DFT results

Calculations on Cd2SnGeP4 (space group I-4, No. 82) with HSEsol yield a calculated band gap of 1.48 eV.
Calculations on MgPd7Au4 (space group P-1, No. 2) with r²SCAN yield a calculated band gap of 0.00 eV.
Calculations on YScO3 (space group Ibca, No. 73) with HSE06 yield a calculated band gap of 5.62 eV. In experiments on YScO3 (amorphous), the band gap is 6.0 eV (film).
Calculations on LiCaAs (space group Pnma, No. 62) with r2SCAN+rVV10 yield a calculated band gap of 1.50 eV.
With r²SCAN, we obtain for InMoO3 (space group P-1, No. 2) a calculated band gap of 0.53 eV.
With r2SCAN+U+rVV10, we obtain for Sr2VCl6 (space group C2/m, No. 12) a calculated band gap of 3.19 eV.
Calculations on Rb2PtC2 (space group P-3m1, No. 164) with HSE06 yield a calculated band gap of 1.79 eV.
With HSE06, we obtain for Ti3GeO8 (space group P2/m, No. 10) a calculated band gap of 3.26 eV.
With HSE06, we obtain for Sr5Nb4O15 (space group P-3m1, No. 164) a calculated band gap of 4.18 eV. In experiments on Sr5Nb4O15 (P-3c1), the optical gap is 4.04 eV (at an unstated temperature, from the onset of diffuse reflectance, on a powder).
Calculations on Zr4Rh7Ge6 (space group Im-3m, No. 229) with r²SCAN yield a calculated band gap of 0.00 eV.
Calculations on In2TeS4 (space group C2/m, No. 12) with DD-r2SCANH with spin-orbit coupling yield a calculated band gap of 1.49 eV.
With DD-r2SCANH with spin-orbit coupling, we obtain for Tl3NbSe4 (space group I-43m) a calculated band gap of 2.54 eV.
Calculations on NiOsF6 (space group R-3) with r²SCAN yield a calculated band gap of 0.65 eV.
Calculations on calcite-type AlBO3 with r2SCAN0 yield a calculated band gap of 9.41 eV.
With evGW0, we obtain for SrZn2O3 (space group Pmn21, No. 31) a calculated band gap of 4.07 eV.
Calculations on GeS2 (space group I-42d, No. 122) with HSE06 yield a calculated band gap of 3.70 eV. As measured, GeS2 (phase not stated) has a band gap of 3.4 eV.
With HSE06, we obtain for Mg7Al22O40 (space group Cm, No. 8) a calculated band gap of 5.60 eV.
With G0W0 with spin-orbit coupling, we obtain for RbSH (space group P21/m, No. 11) a calculated band gap of 5.77 eV.
Calculations on CuAl2AsSe2 (space group I-4m2) with r2SCAN+rVV10 yield a calculated band gap of 1.13 eV.
Calculations on Mg9Ag11In4 (space group Cmmm) with r²SCAN yield a calculated band gap of 0.00 eV.
With r2SCAN+rVV10, we obtain for Zr2CuSi4 (space group Cmcm, No. 63) a calculated band gap of 0.00 eV.
Calculations on Ag2CuPTe4 (space group I-4) with HSEsol yield a calculated band gap of 0.62 eV.
With HSE06, we obtain for Sr2CaLa2Ti3O12 (space group P1, No. 1) a calculated band gap of 4.11 eV.
With HSE06, we obtain for CsAg3Te2 (space group C2/m, No. 12) a calculated band gap of 1.07 eV.
Calculations on TlSbF6 (space group R-3m, No. 166) with HSE06 yield a calculated band gap of 5.39 eV.
With HSE06, we obtain for SrSeO4 (space group I41/a, No. 88) a calculated band gap of 5.92 eV.
With HSE06, we obtain for Cu2ZnSnS4 (space group I-4, No. 82) a calculated band gap of 1.31 eV.
Calculations on CaRh2O4 (space group Pnma, No. 62) with DD-r2SCANH with spin-orbit coupling yield a calculated band gap of 2.54 eV.
Calculations on ZnTiNb2O8 (space group C2/c, No. 15) with DD-RSH-CAM with spin-orbit coupling yield a calculated band gap of 5.48 eV.
Calculations on RbAgHfSe3 (space group Cmcm) with r2SCAN+rVV10 yield a calculated band gap of 0.78 eV.
With r²SCAN, we obtain for V2WMo (space group Fm-3m, No. 225) a calculated band gap of 0.00 eV.
With DD-RSH-CAM with spin-orbit coupling, we obtain for SrIn2O4 (space group Pnma, No. 62) a calculated band gap of 4.56 eV. Experiment gives it a band gap of 3.67 eV (orthorhombic, powder, diffuse reflectance).